Calculated properties

## ordered In0.5Ga0.5S0.5Se0.5 (space group P-6m2)
PBE+D3(BJ) results
volume: 25.3 Å³/atom

## ceria (CeO2) (space group Fm-3m)
GGA-PBEsol results
volume: 13.3 Å³/atom
expt.: volume 13.20 Å³/atom (diffraction)

## OsPAs (space group Pmn21)
MACE-MPA-0 (machine-learned potential) results
volume: 16.0 Å³/atom

## PbCdGeS4 (space group I-4)
PET-OMat-S (machine-learned potential) results
volume: 29.7 Å³/atom

## ordered InSe0.5S0.5 (space group R3m), -0.75% (0001) biaxial strain
PET-OMAD-S+D3(BJ) (machine-learned potential) results
volume: 25.7 Å³/atom

## SnSSe (space group Cc), -0.8% axial strain in the [010] direction
GGA-PBEsol results
volume: 28.8 Å³/atom

## ZrWN2 (space group P-6), -3% (0001) biaxial strain
PET-OMat-S (machine-learned potential) results
volume: 11.4 Å³/atom

## NaGaH4 (space group P42/nmc)
AM05 results
volume: 13.1 Å³/atom
expt.: NaGaH4 (Cmcm): volume 13.32 Å³/atom (diffraction)

## WRuIr2 (space group Pmm2)
GGA-PBEsol results
volume: 14.2 Å³/atom

## MnCo3 (space group Pm-3m)
SevenNet-0 (machine-learned potential) results
volume: 10.5 Å³/atom

## GaAlN2 (space group R3m), R3m order with 12% unlike pairs
r²SCAN results
volume: 10.9 Å³/atom

## PtNiGe2 (space group P21/m), -0.5% (001) biaxial strain
SCAN results
volume: 14.5 Å³/atom

## NiIn2S4 (space group Fd-3m), -1.5% uniaxial strain along [111]
SevenNet-0 (machine-learned potential) results
volume: 21.0 Å³/atom

## ordered Ga0.5Al0.5As (space group P3m1)
GFN1-xTB (tight binding) results
volume: 22.8 Å³/atom

## Sr2CrN3 (space group P-1), at a pressure of 6 GPa
PET-OMat-S (machine-learned potential) results
volume: 14.9 Å³/atom
expt.: Sr2CrN3 (P-1) at ambient pressure: volume 15.60 Å³/atom (173 K, diffraction)

## PdAu2Sn (space group P3m1), at a pressure of 8 GPa
r²SCAN results
volume: 17.6 Å³/atom